Computed values

## W2AlInO8 [Cm]
HSE06 results
theoretical VBM–CBM gap: 2.03 eV

## monoclinic NaTiSe4 [No. 14], (010) in-plane biaxial strain of +3%
LDA results
V/N: 23.5 Å3/atom
experimental value: unstrained NaTiSe4 (P21/c): volume = 23.86 Å³/atom (diffraction)

## triclinic C6H12Te2 [No. 2]
GW (G0W0 from r2SCAN) results
theoretical VBM–CBM gap: 2.78 eV

## AgCd2InSe4 [Cm], on the lattice of AgCd2GaSe4
HSE06 results
theoretical lowest direct bandgap: 0.815 eV

## trigonal S (sulfur) [No. 154], (11-20) in-plane biaxial strain of +3%
r2SCAN+D3(BJ) results
theoretical VBM–CBM gap: 1.89 eV
experimental value: unstrained S (native sulfur, Fddd): band gap = 2.6 eV (approximate)

## Y5Mo2O12 [C2/m], +1.5% uniaxial strain along [100]
PBEsol results
magnetization M: 0.05 μB per atom

## cubic Sr2AlNbO6 (strontium aluminum niobate) [No. 225], +2.4% uniaxial strain parallel to [111]
PBEsol results
remark: doubtful: the result may have an error that comes from the set-up or the analysis
electron effective mass: 0.86 mₑ

## tetragonal SnS (tin monosulfide) [No. 139]
MACE-MPA-0 (machine-learned potential) results
formation enthalpy: -0.44 eV per atom
experimental value: SnS (Pnma): formation enthalpy = -0.5182 eV/atom (298 K)

## orthorhombic ordered In0.8Al0.2P0.4Sb0.6 [No. 44]
PET-MAD-S 1.6 (machine-learned potential) results
softest optical mode frequency at q = 0 (negative if unstable): 34.58 1/cm

## monoclinic ordered SrZr0.5Hf0.5O3 [No. 14]
r2SCAN results
D_calc: 6.533 g/cm³
mean nearest-neighbour distance: 2.170 Å
lattice constant a: 5.782 Å
b lattice parameter: 5.812 Å
cell length c: 10.02 Å
lattice parameter β (conventional cell): 125.2 °

## Zr3GaC [Cmcm]
r2SCAN results
theoretical VBM–CBM gap: 0.00 eV

## trigonal ordered Ga0.5Al0.5P [No. 156], (0001) in-plane biaxial strain of +2%
PET-MAD-S 1.6 (machine-learned potential) results
E(ε) − E(0): 9.360 meV/atom
avg. in-plane stress (+ = tension): 3.566 GPa

## LiVPO5 [Aem2]
PET-OMat-S+D3(BJ) (machine-learned potential) results
energy difference ΔE with respect to the Pnma phase: 44.98 meV/atom

## orthorhombic Cu3W13 [No. 38]
r2SCAN results
V/N: 15.3 Å3/atom

## orthorhombic CaB4O7 (calcium tetraborate) [No. 63], (001) plane strained biaxially by +3.6%, remaining dimensions unchanged
PBEsol results
electron effective mass: 0.62 mₑ

## orthorhombic ordered TaMo0.5W0.5PtAl5 [No. 42], external pressure of 5 GPa
PET-OMAD-S (machine-learned potential) results
V/N: 14.7 Å3/atom